Calculated properties

We ran HSE06 on HBr2 (space group P-1, no. 2) and found that its calculated bandgap energy is 3.39 eV. When CdNi4Mn7F24 (space group P312, no. 149) is calculated with r2SCAN+U, the net spin moment is 0.75 μB/atom. When TiPt (space group Cmcm, no. 63) is calculated with r2SCAN, the mean atomic volume is 16.1 A^3/atom. As measured, TiPt (Pm-3m) has a volume of 16.26 Å³/atom (diffraction). We ran r2SCAN+U on LiCo2F6 (space group P1, no. 1) and found that its formation enthalpy is -2.43 eV per atom. When NaBeP (space group P-6m2, no. 187) is calculated with HSEsol, the net spin moment is 0.00 μB/atom. When Na2Li3AuS3 (space group C2/m, no. 12) is calculated with DD-r2SCANH with spin-orbit coupling, the lowest direct band-to-band transition energy minus band gap in DD-r2SCANH is 0.27 eV. We ran r2SCAN+rVV10 on PtSeCl (space group C2/m, no. 12) and found that its calculated bandgap energy is 1.54 eV. When PrFeRu3Si4 (space group I4/mmm, no. 139) is calculated with r2SCAN, the density is 7.70 g/cm^3 and the DOS at EF is 0.353 per eV per atom.